H-type lanthanum disilicate [#2], +0.75% uniaxial strain along [010]; r²SCAN; lattice constant a: 6.814 Å; lattice constant b: 6.927 Å; lattice constant c: 12.50 Å; density: 5.063 g/cm³; mean distance to the nearest neighbour: 1.765 Å; shortest distance from Si to its first shell of neighbours: 1.600 Å; vs measured: La2Si2O7 (P-1): a = 6.811, b = 6.866, c = 12.502 Å (single crystal, single-crystal diffraction, on the paper's own axes); unstrained La2Si2O7 (monoclinic, P21/c): density 4.85 g/cm³
K2CuAuCl6 [#139], +0.5% biaxial strain in the (001) plane; HSE06; lattice constant a: 7.204 Å; lattice constant c: 10.66 Å; density: 3.311 g/cm³; mean distance to the nearest neighbour: 2.531 Å; shortest distance from K to its first shell of neighbours: 3.638 Å; longest distance from K to its first shell of neighbours: 3.693 Å
C18H16S2 [#14], at 4.5 GPa; r²SCAN+D3(BJ); lattice constant a: 11.76 Å; lattice constant b: 7.203 Å; lattice constant c: 7.345 Å; density: 1.694 g/cm³; mean distance to the nearest neighbour: 1.186 Å; shortest distance from H to its first shell of neighbours: 1.075 Å
BaCu2O2 [I41/amd], +1% uniaxial strain along [001]; HSE06; lattice constant a: 5.731 Å; lattice constant c: 10.16 Å; density: 5.897 g/cm³; mean distance to the nearest neighbour: 2.005 Å; shortest distance from Cu to its first shell of neighbours: 1.844 Å; longest distance from Cu to its first shell of neighbours: 1.844 Å; vs measured: unstrained BaCu2O2 (I41/amd): a = 5.722, c = 10.064 Å (diffraction)
silver gallium telluride [#38], -2.4% uniaxial strain along [010]; r²SCAN; lattice constant a: 8.971 Å; lattice constant b: 8.621 Å; lattice constant c: 12.80 Å; density: 5.807 g/cm³; mean distance to the nearest neighbour: 2.658 Å; shortest distance from Ga to its first shell of neighbours: 2.605 Å; vs measured: unstrained AgGaTe2 (chalcopyrite, I-42d): density 6.05 g/cm³ (X-ray)
Hf2Ti2In [Pmmm], -2% biaxial strain in the (001) plane; r²SCAN; lattice constant a: 3.143 Å; lattice constant b: 3.976 Å; lattice constant c: 15.80 Å; density: 9.545 g/cm³; mean distance to the nearest neighbour: 2.965 Å; shortest distance from Hf to its first shell of neighbours: 2.907 Å
Ga2NP [#160], at 8 GPa; r²SCAN; lattice constant a: 3.447 Å; lattice constant c: 17.19 Å; density: 5.197 g/cm³; mean distance to the nearest neighbour: 2.034 Å; mean distance from the Ga site to its first shell of neighbours: 2.028 Å
β-silver gallium oxide, +0.5% biaxial strain in the (100) plane; r²SCAN; lattice constant a: 5.480 Å; lattice constant b: 7.212 Å; lattice constant c: 5.554 Å; density: 6.342 g/cm³; mean distance to the nearest neighbour: 1.966 Å; shortest distance from Ga to its first shell of neighbours: 1.845 Å; vs measured: AgGaO2 (Pna21): a = 5.562, b = 7.147, c = 5.469 Å (293 K, diffraction, on the paper's own axes)
MgGaSiN3 [#9], +1% biaxial strain in the (001) plane; HSE06; lattice constant a: 9.594 Å; lattice constant b: 5.546 Å; lattice constant c: 4.949 Å; density: 4.140 g/cm³; mean distance to the nearest neighbour: 1.829 Å; shortest distance from Si to its first shell of neighbours: 1.722 Å
Ca2N2S [C2/c]; r²SCAN; lattice constant a: 13.74 Å; lattice constant b: 3.925 Å; lattice constant c: 6.746 Å; density: 2.663 g/cm³; mean distance to the nearest neighbour: 1.998 Å; β of the conventional cell: 105.9 °
Pd3Sb2 [#72]; r²SCAN; lattice constant a: 6.601 Å; lattice constant b: 10.91 Å; lattice constant c: 5.314 Å; density: 9.764 g/cm³; mean distance to the nearest neighbour: 2.643 Å
NaVS2 [#160]; PBEsol (remark: not the ground state); lattice constant a: 3.506 Å; lattice constant c: 19.88 Å; density: 3.250 g/cm³; mean distance to the nearest neighbour: 2.520 Å; shortest distance from S to its first shell of neighbours: 2.421 Å; longest distance from S to its first shell of neighbours: 2.427 Å; vs measured: a = 3.346, c = 21.02 Å (diffraction)
Zr4CrCN4 [Imm2]; PBEsol; lattice constant a: 3.184 Å; lattice constant b: 4.538 Å; lattice constant c: 15.79 Å; density: 7.060 g/cm³; mean distance to the nearest neighbour: 2.204 Å
HfSSe [#12], at 1.5 GPa; r²SCAN+D3(BJ); lattice constant a: 24.32 Å; lattice constant b: 3.659 Å; lattice constant c: 6.325 Å; density: 7.046 g/cm³; mean distance to the nearest neighbour: 2.566 Å; shortest distance from Se to its first shell of neighbours: 2.644 Å
CdHg2S2Se [#160], -1.5% biaxial strain in the (0001) plane; r²SCAN; lattice constant a: 4.185 Å; lattice constant c: 31.61 Å; density: 6.824 g/cm³; mean distance to the nearest neighbour: 2.565 Å; shortest distance from S to its first shell of neighbours: 2.541 Å; longest distance from S to its first shell of neighbours: 2.572 Å
C18H12P4 [#2]; HSE06+D3; lattice constant a: 5.412 Å; lattice constant b: 8.585 Å; lattice constant c: 10.16 Å; density: 1.303 g/cm³; mean distance to the nearest neighbour: 1.201 Å; shortest distance from C to its first shell of neighbours: 1.082 Å